[HSE06+D3] hexagonal AgCN [P6mm, no. 183] (remark: without LO-TO splitting): highest-frequency Γ mode without LO–TO splitting = 2346 cm-1; vs expt.: AgCN (R3m): highest zone-centre phonon = 2164 cm⁻¹ (powder, infrared spectroscopy)